Computed values

r2SCAN+rVV10 gives FePdS2 (No. 187) a calculated bandgap of 0.00 eV. r²SCAN gives CIn2Mo2 (No. 194) a calculated bandgap of 0.00 eV. HSE06 predicts that BaIrRhP2 (I-4m2) has a calculated bandgap of 0.00 eV. SG4 gives kesterite CZGeSe a calculated bandgap of 0.00 eV. Experimentally, Cu2ZnGeSe4 (I-4) has a band gap of 1.38 eV (powder, diffuse reflectance). RS-DDH predicts that CaSnTeO6 (P312) (+2% uniaxial strain along [1-100]) has a calculated bandgap of 5.56 eV. HSE06 predicts that BaO3Sr2 (No. 15) has a calculated bandgap of 4.17 eV. LDA gives Ba6O2SiSn (No. 123) a calculated bandgap of 0.00 eV. OFR2 gives Ca5Cd4Pd (No. 123) a calculated bandgap of 0.00 eV. LDA predicts that WNi4 (I4/m) (-1.2% uniaxial strain along [110]) has a calculated bandgap of 0.00 eV. HSE06 gives BaCrF6 (No. 166) (spins alternating (10-10) planes) a calculated bandgap of 3.16 eV. r2SCAN+D3(BJ) gives C20H17ClN2O4 (P1) (at 4 GPa) a calculated bandgap of 3.22 eV. r2SCAN0 gives ordered Rb0.5K2.5As (No. 156) a calculated bandgap of 1.45 eV. PBEsol+SOC gives Ca2FeHfO6 (No. 225) (on the lattice of Ba2HfFeO6) a calculated bandgap of 0.00 eV. RS-DDH predicts that Cd5MgSe6 (No. 21) has a calculated bandgap of 1.77 eV. RS-DDH predicts that Au2TeBr6 (R-3) has a calculated bandgap of 2.12 eV. MS1 predicts that Hf2ReS3Se3 (No. 8) (+1% biaxial strain in the (001) plane) has a calculated bandgap of 0.00 eV. r2SCAN+D3(BJ) predicts that Br2COS (No. 14) has a calculated bandgap of 2.82 eV. HSE06 predicts that Al6As3In2Sb5 (No. 156) has a calculated bandgap of 0.34 eV. HSE06 gives Ag2HgSSnTe3 (No. 8) a calculated bandgap of 0.45 eV. r²SCAN predicts that CoNi3Si4V4 (No. 25) (at 6 GPa) has a calculated bandgap of 0.00 eV. r²SCAN gives CaZrN2 (I-42d) a calculated bandgap of 2.97 eV. r2SCAN+D3(BJ) predicts that Te3V (No. 63) (at 1 GPa) has a calculated bandgap of 0.00 eV. r2SCAN0 gives Ag2MgS4Sn (No. 111) a calculated bandgap of 2.49 eV. HSE06 predicts that B20 PtAl (P213) (+1.5% uniaxial strain along [110]) has a calculated bandgap of 0.00 eV. In the lab, unstrained PtAl (cubic chiral B20 (FeSi type), P213) shows a band gap of 0 eV (metallic, no gap). PBEsol predicts that GeSi2 (P-3m1) (+2.4% biaxial strain in the (0001) plane, other dimensions held) (remark: doubtful: the gap is so narrow that the bands may be crossed or inverted) has a calculated bandgap of 0.09 eV. GW (G0W0@PBE) gives RbBrCl2 (R-3m) a calculated bandgap of 5.03 eV. LDA gives C22H10Cl4N2 (P-1) a calculated bandgap of 1.36 eV. AM05 predicts that Hf2Ni3Cu3 (R32) has a calculated bandgap of 0.00 eV. HSE06 predicts that VZnHgGa (I4/mmm) has a calculated bandgap of 0.00 eV. HSE06 gives CdLi4N2 (No. 12) (-2.4% biaxial strain in the (0001) plane) a calculated bandgap of 1.31 eV. HSE06 gives Bi5InSr2 (No. 65) (+4.5% shear strain between [100] and [010]) a calculated bandgap of 0.00 eV. r²SCAN predicts that ruthenium monoboride (RuB) (No. 71) has a calculated bandgap of 0.00 eV.